Task: estimate the WC result for ZnAlPSe (R3m).
Answer: computed smallest direct gap 1.961 eV

Task: estimate the r2SCANh result for chalcopyrite magnesium silicon diphosphide.
Answer: computed smallest direct gap 2.091 eV
Experimentally, MgSiP2 (I-42d) has a band gap of 2.34 eV (chalcopyrite, UV-vis-NIR transmittance).

Task: estimate the HSE12 result for GeSi2 (P-3m1).
Answer: computed smallest direct gap 2.191 eV

Q: What does revM11 give for Cd₂SiTe₄ (I4̄2m) (on the lattice of Mg2SiTe4)?
A: The computed smallest direct gap is 6.355 eV.

Task: estimate the HSE06 result for LuWN₃ (R3c).
Answer: computed smallest direct gap 2.646 eV

Q: What does PBE0 give for inverse spinel cadmium orthostannate (Imma)?
A: The computed smallest direct gap is 2.592 eV.

Q: What does HSE06 give for Cd₃SnSe₄ (I4̄2m)?
A: The computed smallest direct gap is 2.144 eV.

Task: estimate the HSE06 result for Mg₄TaNbN₆ (Cm).
Answer: computed smallest direct gap 4.022 eV

Task: estimate the PBEsol result for ordered AlAs₀.₂₅Sb₀.₇₅ (P3m1) (+1.5% uniaxial strain along [0001]).
Answer: computed smallest direct gap 0.248 eV

Q: What does PBE0 give for ordered Sn₀.₆Si₀.₃Ge₀.₁ (R3m) (at 6 GPa)?
A: The computed smallest direct gap is 0.969 eV.

Q: What does HISS give for Cd₄SSe₂Te (I4̄2m)?
A: The computed smallest direct gap is 1.889 eV.

Q: What does GW (G₀W₀@HSE06) give for NaAg₃ZrSe₄ (P4̄3m)?
A: The computed smallest direct gap is 2.920 eV.

Q: What does HSE06 give for TiRuAl2 (F-43m) (+2.4% biaxial strain in the (001) plane, other dimensions held)?
A: The computed smallest direct gap is 0.763 eV.

Q: What does PBEsol+D3 give for ordered In₀.₅Al₀.₅Sb (P4̄m2)?
A: The computed smallest direct gap is 0.420 eV.

Task: estimate the r2SCANh result for CdGa2Se2Te2 (C2) (on the lattice of MgGa2Se2Te2).
Answer: computed smallest direct gap 2.079 eV

Task: estimate the HISS+SOC result for RbNaCaH₄ (I4mm).
Answer: computed smallest direct gap 4.716 eV

Task: estimate the r2SCAN result for LaGaSe₂ (P2₁) (+2% biaxial strain in the (001) plane).
Answer: computed smallest direct gap 1.149 eV

Q: What does HSE06+D3 give for ZrTeHCl (R3m)?
A: The computed smallest direct gap is 2.550 eV.

Q: What does LDA give for Li4AgCl5 (R3m) (on the lattice of Li4AgBr5)?
A: The computed smallest direct gap is 2.366 eV.

Task: estimate the vdW-DF2 result for Ba2NF (R-3m).
Answer: computed smallest direct gap 1.019 eV

Task: estimate the GW (G₀W₀@HSE06) result for InAl3P3As (Pm).
Answer: computed smallest direct gap 2.695 eV

Task: estimate the DSH result for HfZrSnS₆ (R3) (at 2 GPa).
Answer: computed smallest direct gap 2.042 eV

Q: What does PBEsol+U give for Cu₂InGaSe₄ (I4̄)?
A: The computed smallest direct gap is 0.506 eV.

Q: What does LDA give for HfSe₃ (hafnium triselenide) (P2₁/m) (-1% biaxial strain in the (001) plane) (remark: doubtful: the gap is so narrow that the bands may be crossed or inverted)?
A: The computed smallest direct gap is 0.423 eV.

Task: estimate the DD-r2SCANH result for InAlTe₃ (Cc).
Answer: computed smallest direct gap 2.088 eV

Task: estimate the HSE06+D3 result for AuI (P-3m1).
Answer: computed smallest direct gap 1.382 eV

Q: What does mTASK give for Ag2ScBO4 (I-4)?
A: The computed smallest direct gap is 2.420 eV.

Task: estimate the HSE06 result for ordered ZnS₀.₇₅Se₀.₂₅ (Cm).
Answer: computed smallest direct gap 3.028 eV

Task: estimate the HSE06 result for KGeP (R3m).
Answer: computed smallest direct gap 1.751 eV

Task: estimate the r2SCAN+D3(BJ) result for KB₂AsO₆ (R3̄).
Answer: computed smallest direct gap 4.749 eV

Q: What does sX-LDA give for Be₂ZnCdS₄ (Pm) (on the lattice of Be2ZnCdSe4)?
A: The computed smallest direct gap is 2.612 eV.

Task: estimate the HSEsol result for ordered Mg₀.₇₅Zn₀.₂₅O (C2/m) (-0.75% biaxial strain in the (100) plane).
Answer: computed smallest direct gap 5.610 eV